Calculated properties

formula  space group  case  experiment  theory  remark  result
CuO$_{6}$Pb$_{2}$Zn  R3, no. 146  -  -  r2SCAN meta-GGA  doubtful  net moment 0.1 μB per atom
Cd3S2Te  P3m1  -  -  HSE06 hybrid DFT  -  calculated band gap 0.7 eV
Al$_{2}$CoRu  P4/mmm, no. 123  -  -  DFT (PBEsol)  without LO-TO splitting  top optical phonon 387 cm⁻¹
cubic LaAlO3  Pm-3m  on the lattice of YAlO3  unstrained LaAlO3 (R-3c): bulk modulus 190 GPa  DFT (PBE)  -  bulk modulus 266 GPa
Li$_{3}$NbS$_{4}$  P$\bar{4}$3m, no. 215  -  -  DFT (PBEsol)  -  energy of formation -1.1 eV per atom
Ba$_{2}$BiNbO$_{6}$  P4/mmm, no. 123  at 12 GPa  -  DFT (PBE)  -  lattice constant a 4.208 Å; lattice constant c 8.378 Å; density 7.527 g/cm³; mean distance to the nearest neighbour 2.213 Å; shortest distance from Nb to its first shell of neighbours 1.904 Å; longest distance from Nb to its first shell of neighbours 2.104 Å
ScSi$_{2}$Yb  Amm2, no. 38  -  -  DFT (PBE)  -  bulk modulus 74 GPa
Si4CGe3  Amm2  -1% uniaxial strain along [010]  -  DFT (PBEsol)  -  volume 18 Å³ per atom
AgCl$_{2}$Li  P4/mmm, no. 123  -  -  PBE0@PBE  -  calculated smallest direct gap 5.633 eV
Hf$_{2}$N$_{5}$Ti$_{2}$Zr  Cm, no. 8  +1.2% biaxial strain in the (010) plane  -  DFT (PBE)  -  longest distance from N to its first shell of neighbours 2.322 Å; strain normal to the (010) plane -0.560 %
CdMg$_{3}$O$_{8}$Sn$_{2}$  Imm2, no. 44  +1.5% shear strain between [010] and [100]  -  DFT (PBEsol)  -  mean distance to the nearest neighbour 2.057 Å; shortest distance from O to its first shell of neighbours 2.032 Å; longest distance from O to its first shell of neighbours 2.178 Å
AlFeO$_{6}$Sb$_{2}$  C2/m, no. 12  -  -  DFT (PBE)  doubtful: it includes the strain energy of another functional's geometry  energy of formation -1.4 eV per atom